DFT results

crystal  symmetry  case  theory  remark  result  experimental value
Mg₂HgZnSe₄  P3m1, trigonal  -  PET-OMat-S (machine-learned potential)  -  elastic stiffness coefficient c44 14.40 GPa; ν_VRH 0.338; polycrystalline longitudinal elastic wave velocity vl 3.750 km s⁻¹; isotropic aggregate VS 1.853 km s⁻¹; elastic-constant Debye temperature TD 206.4 K  -
ZrSc₇Sn₄  I4̄2m, tetragonal  -  PBEsol  -  elastic stiffness coefficient c33 172.1 GPa; elastic stiffness coefficient c44 32.95 GPa; ν_VRH 0.289; polycrystalline longitudinal elastic wave velocity vl 4.842 km s⁻¹; isotropic aggregate VS 2.638 km s⁻¹; elastic-constant Debye temperature TD 308.2 K  -
RbBiS2  R3m  -  PBEsol+D3(BJ)  -  ΔHf -0.94 eV/atom  -
Cd₂YBiO₆  R3, rhombohedral  -  r2SCAN  without LO-TO splitting  maximum zone-center phonon frequency (no LO-TO splitting) 634 cm-1  -
wurtzite aluminium nitride  P6₃mc, hexagonal  -  PBEsol  -  cell volume per atom 10.5 Å³ per atom  volume 10.43 Å³/atom (diffraction)
Ca₂PdRh  Fm3̄m, cubic  -  r2SCAN  -  ΔHf -0.47 eV/atom  -
Ga₂Al₂BP₅  R3m, rhombohedral  (101̄0) in-plane biaxial strain of +1%  r2SCAN  doubtful  static relative permittivity 10.5  -
Mo₃PtS₇Te  P3m1, trigonal  -  LDA  -  ΔHf -0.65 eV/atom  -
MgY2SiO6  I4/m  on the lattice of MgLa2SiO6  r²SCAN+D3(BJ)-ATM  -  orientationally averaged electronic relative permittivity εr,∞ 4.019; polarization-averaged long-wavelength refractive index 2.005; birefringence (ne − no) 0.100  -
β-YPS  -  (100) in-plane biaxial strain of +1.5%  PBEsol  without LO-TO splitting  maximum zone-center phonon frequency (no LO-TO splitting) 1061 cm-1  -
BaMn₂PbGe  Cmcm, orthorhombic  -  HSE06  not the ground state; doubtful  ΔHf -0.36 eV/atom  -
Cu₂CdI₄  I4̄2m, tetragonal  -  HSE06  without LO-TO splitting  maximum zone-center phonon frequency (no LO-TO splitting) 141 cm-1  -